When RbCrS2 (R3m) is calculated with HSE06 hybrid DFT, the ΔE_f is -1.16 eV atom⁻¹. We ran r2SCAN meta-GGA on delafossite ScCuO2 (R-3m) and found that its ΔE_f is -2.62 eV atom⁻¹. When Mo3Ta2Ti (Cmm2) is calculated with DFT-LDA, the ΔE_f is -0.04 eV atom⁻¹. When TaMoInC (P-3m1) is calculated with r2SCAN meta-GGA, the ΔE_f is -0.27 eV atom⁻¹. We ran DFT-LDA on Al2As6Ga3In (Pmm2) and found that its ΔE_f is -0.34 eV atom⁻¹. We ran DFT (PBEsol) on Cl5LiSn2 (P1) and found that its ΔE_f is -1.23 eV atom⁻¹. We ran HSE06 hybrid DFT on CoNi2Ge3 (P4/mmm) and found that its ΔE_f is -0.01 eV atom⁻¹. We ran PET-MAD-S 1.6 (machine-learned potential) on Ru7Rh (Cmm2) and found that its ΔE_f is 0.01 eV atom⁻¹. When HfP2V3 (I4mm) is calculated with AM05, the ΔE_f is -0.92 eV atom⁻¹. We ran mBEEF on tin sesquisulfide (Sn2S3) (P-3m1) (remark: doubtful: it includes the strain energy of another functional's geometry) and found that its ΔE_f is -0.31 eV atom⁻¹. Experimentally, Sn2S3 (Pnma) has a formation enthalpy of -254 kJ/mol (at 298 K, by Knudsen effusion). We ran DFT-LDA on Ge9Sn (Cm) (remark: doubtful: it includes the strain energy of another functional's geometry) and found that its ΔE_f is 0.02 eV atom⁻¹. We ran DFT (PBEsol) on AgAuCs6O2 (P-6m2) and found that its ΔE_f is -0.67 eV atom⁻¹. We ran OFR2 on Sc2Te3 (R-3c) and found that its ΔE_f is -1.31 eV atom⁻¹. We ran vdW-DF2 on Mg4MnSe2Te3 (Imm2) (remark: not the ground state; doubtful: it includes the strain energy of another functional's geometry) and found that its ΔE_f is -0.99 eV atom⁻¹. We ran DFT-LDA on B4Ti3Zn (Pmmm) (remark: doubtful: it includes the strain energy of another functional's geometry) and found that its ΔE_f is -0.90 eV atom⁻¹. We ran MS1 on Ba2H6Os (Fm-3m) and found that its ΔE_f is -0.59 eV atom⁻¹. When Pb7Pd5 (I4mm) is calculated with HSE06 hybrid DFT, the ΔE_f is -0.34 eV atom⁻¹. When AuLuTe2 (R-3m) is calculated with LAK (remark: doubtful: it includes the strain energy of another functional's geometry), the ΔE_f is -0.92 eV atom⁻¹. When TaZn2 (I4/mmm) is calculated with PET-OMAD-S (machine-learned potential), the ΔE_f is -0.03 eV atom⁻¹. When Cl8Hf3Zr (R3m) is calculated with optB88-vdW, the ΔE_f is -1.83 eV atom⁻¹. We ran DFT-LDA on AlGaIn2P4 (I-4) (remark: doubtful: it includes the strain energy of another functional's geometry) and found that its ΔE_f is -0.36 eV atom⁻¹. We ran MS0 on BaNi2O7Sn2 (I4/mmm) (remark: not the ground state; doubtful: it includes the strain energy of another functional's geometry) and found that its ΔE_f is -1.84 eV atom⁻¹. When AgMgPdSr (R3m) is calculated with r2SCAN meta-GGA, the ΔE_f is -0.44 eV atom⁻¹. When γ-germanium nitride (Fd-3m) is calculated with PET-OMat-S (machine-learned potential), the ΔE_f is 0.00 eV atom⁻¹. In experiments on Ge3N4 (phase not stated), the formation enthalpy is -65.3 kJ/mol (298 K). We ran TPSS on C6CrSi4Ti (Pmm2) (remark: doubtful: it includes the strain energy of another functional's geometry) and found that its ΔE_f is -0.13 eV atom⁻¹. When CdGaF6 (R-3) is calculated with vdW-DF2 (remark: doubtful: it includes the strain energy of another functional's geometry), the ΔE_f is -2.16 eV atom⁻¹. When Cl6LiTc (C2/m) is calculated with HSE06 hybrid DFT (remark: doubtful: it includes the strain energy of another functional's geometry), the ΔE_f is -0.82 eV atom⁻¹. We ran r²SCAN+D3(BJ) on HfNb2Te6 (P-31m) and found that its ΔE_f is -0.64 eV atom⁻¹. We ran DFT (PBEsol) on Al3Co4Ti (I4/mmm) and found that its ΔE_f is -0.62 eV atom⁻¹. When MgCu2SiTe3Se (Cm) is calculated with DFT (PBEsol), the ΔE_f is -0.29 eV atom⁻¹. We ran SevenNet-0 (machine-learned potential) on HfO6Sr2Zr (Pm) and found that its ΔE_f is -3.24 eV atom⁻¹. We ran RPA@PBEsol on Fe2Pt (Fm-3m) (remark: doubtful: it includes the strain energy of another functional's geometry) and found that its ΔE_f is 0.23 eV atom⁻¹.